Simulation summary

HSE06@PBE gives the zinc blende SiC(110) surface (7.7 Å film, hydrogen-capped) a computed E_g (direct) of 3.144 eV. Experiment gives bulk SiC (cubic, F-43m) a smallest direct gap of 6.0 eV (300 K). HSE06@PBE predicts that rock salt LiF has a computed E_g (direct) of 11.44 eV. Experiment gives LiF (Fm-3m) a band gap of 13.6 eV (direct, at zone centre). HSE06@PBE predicts that the rock salt YN(001) surface (No. 225) (4.9 Å film) has a computed E_g (direct) of 1.809 eV. In the lab, bulk YN (Fm-3m) shows a smallest direct gap of 1.45 eV (powder, optical absorption edge). PBE+D3 predicts that ordered Ge0.5Si0.5O2 (No. 31) has a computed E_g (direct) of 2.890 eV.